1. Li2HgSiTe4 [I-42m]: PBEsol bulk modulus 30 GPa
2. CuAlO2 [P3m1]: SevenNet-0 (machine-learned potential) bulk modulus 117 GPa [expt.: CuAlO2 (R-3m): bulk modulus 200 GPa (high-pressure X-ray diffraction)]
3. ordered CdCl1.5Br0.5 [P3m1]: PBE+D3(BJ) bulk modulus 20 GPa
4. CdMn2SnO6 [P-3m1]: PET-OMat-S (machine-learned potential) bulk modulus 139 GPa
5. cubic perovskite CsSnI3: PET-OMAD-S (machine-learned potential) bulk modulus 14 GPa
6. Sc3GaC [Pm-3m], on the lattice of Sc3SnC: PET-MAD-S 1.6 (machine-learned potential) bulk modulus 85 GPa
7. Sc5GaN6 [C2/m]: SevenNet-0+D3(BJ) (machine-learned potential) bulk modulus 220 GPa
8. ordered In0.5Al0.5Sb [P3m1]: PBE bulk modulus 42 GPa